Simulation summary

DFT (r2SCAN) gives Ag5Li4 [#139] a density of 5.923 g cm⁻³, a mean distance to the closest neighbouring atom of 2.792 angstrom, a lattice parameter a of 3.373 angstrom, a c-axis lattice parameter of 27.94 angstrom and a mean distance between the Li site and its first-shell neighbors of 2.980 angstrom.
DFT-PBEsol predicts that ThCr2Si2-type LaCo2Si2 [I4/mmm] has a density of 6.672 g cm⁻³, a mean distance to the closest neighbouring atom of 2.435 angstrom, a lattice parameter a of 3.923 angstrom, a c-axis lattice parameter of 10.12 angstrom and an average distance from the La site to its 16 nearest neighbors of 3.153 angstrom. Measurements on LaCo2Si2 (I4/mmm) find a = 4.018, c = 10.08 Å (diffraction).
DFT-PBEsol gives Cd3SeTe2 [#71] a density of 7.274 g cm⁻³, a mean distance to the closest neighbouring atom of 2.886 angstrom, a lattice parameter a of 4.124 angstrom, a cell parameter along the b axis of 5.901 angstrom, a c-axis lattice parameter of 12.60 angstrom and an average distance from the Cd site to its 6 nearest neighbors of 2.948 angstrom.
DFT-PBEsol predicts that Na2SbTe4Y [#10] has a density of 5.160 g cm⁻³, a mean distance to the closest neighbouring atom of 3.095 angstrom, a lattice parameter a of 7.615 angstrom, a cell parameter along the b axis of 4.363 angstrom, a c-axis lattice parameter of 7.840 angstrom and a β (conventional cell) of 108.6 °.